Simulation summary

According to r²SCAN+U, orthorhombic WLa2O6 [P212121, #19] has a volume of 14.9 Å³ per atom. In experiments on WLa2O6 (Pmn21), the volume is 15.04 Å³/atom (298 K, diffraction).
According to r2SCAN meta-GGA, orthorhombic TiKON [Pbca, #61] has a volume of 16.4 Å³ per atom.
According to r2SCAN meta-GGA, tetragonal Ca2LaZn2Si2O12As [I41/acd, #142] has a volume of 11.8 Å³ per atom.
At the B3LYP level, trigonal Al17Au18PS36 [P-3m1, #164] shows a volume of 20.4 Å³ per atom.
According to r²SCAN+rVV10, cubic Zr3Sb4 [I-43d, #220] has a volume of 23.8 Å³ per atom.
At the r²SCAN+rVV10 level, orthorhombic BiRh2 [Pnma, #62] shows a volume of 17.1 Å³ per atom.
At the r2SCAN meta-GGA level, tetragonal Ga5CoSc [P4/mmm, #123] shows a volume of 15.8 Å³ per atom.
According to r2SCAN meta-GGA, MgFeIr2 [Fm-3m] has a volume of 13.9 Å³ per atom.
At the r2SCAN meta-GGA level, LiAgAl2TiSi3O12 [P21] shows a volume of 11.2 Å³ per atom.
At the r2SCAN meta-GGA level, LiVO2(OH)2 [P21] shows a volume of 13.3 Å³ per atom.
At the r2SCAN meta-GGA level, Lu2Hf3ZrC3N3 [Pmma] shows a volume of 12.7 Å³ per atom.
According to r2SCAN meta-GGA, rutile-type OsO2 (spin-paired calculation) has a volume of 10.6 Å³ per atom. In the lab, OsO2 (P42/mnm) shows a volume of 10.75 Å³/atom (diffraction).
At the DFT-LDA level, orthorhombic Al8BeMg5Si6C15 [Cmcm, #63] shows a volume of 10.5 Å³ per atom.
According to r2SCAN meta-GGA, La3Cu3Sn2Se2 [I213] has a volume of 23.1 Å³ per atom.
At the r2SCAN meta-GGA level, Tl2Nb3HS6 [P63/mcm] shows a volume of 20.4 Å³ per atom.
At the r2SCAN meta-GGA level, orthorhombic YEu2LiS4 [Pnma, #62] shows a volume of 23.7 Å³ per atom.
According to r²SCAN+rVV10, monoclinic ThGdRb2O3N [Pm, #6] has a volume of 18.7 Å³ per atom.
At the r2SCAN meta-GGA level, monoclinic IrAlLa2O6 [P21/c, #14] shows a volume of 11.8 Å³ per atom.
At the DFT (PBEsol) level, Zr2Ru3Si [P63/mmc] shows a volume of 15.6 Å³ per atom.
At the r²SCANh level, triclinic Sn6RhGa16SbO40 [P1, #1] shows a volume of 11.8 Å³ per atom.
At the r²SCAN+rVV10 level, trigonal Zr9Cs4N12 [P-3m1, #164] shows a volume of 25.0 Å³ per atom.
At the HSE06 hybrid DFT level, Heusler SnCuNi2 shows a volume of 13.0 Å³ per atom. Measurements on it find a volume of 13.05 Å³/atom (diffraction).
At the r2SCAN meta-GGA level, Mg4(SO4)3(SeO4) [P-4m2] shows a volume of 10.5 Å³ per atom.
According to r2SCAN meta-GGA, tetragonal Ir2Ca5ICl [I4/mcm, #140] has a volume of 27.4 Å³ per atom.
At the r2SCAN meta-GGA level, hexagonal Cu2Pt6B [P-62m, #189] shows a volume of 13.6 Å³ per atom.
At the r²SCAN+rVV10 level, rhombohedral In27Sc36Li6Cs5Te74 [R3, #146] shows a volume of 30.5 Å³ per atom.
According to r²SCAN+rVV10, monoclinic AlBeKTe3 [C2/c, #15] has a volume of 30.6 Å³ per atom.
At the DFT (PBEsol) level, hexagonal ZrO shows a volume of 12.6 Å³ per atom. Experimentally, ZrO (Fm-3m) has a volume of 12.33 Å³/atom (diffraction).
At the r2SCAN meta-GGA level, AcNi2As2 [Imm2] shows a volume of 19.1 Å³ per atom.
According to r²SCAN+rVV10, CsScZr3N5 [R3m] has a volume of 13.9 Å³ per atom.
According to DFT (PBEsol), triclinic Cu5Bi6O12 [P-1, #2] has a volume of 15.5 Å³ per atom.
At the r²SCAN+rVV10 level, RbNaLi6Si8O20 [P1] shows a volume of 13.0 Å³ per atom.